YAl2Si2 (space group P-3m1)
functional: r2SCAN+rVV10
atomic volume: 19.9 Å³ per atom
experimental value: volume = 20.06 Å³/atom (diffraction)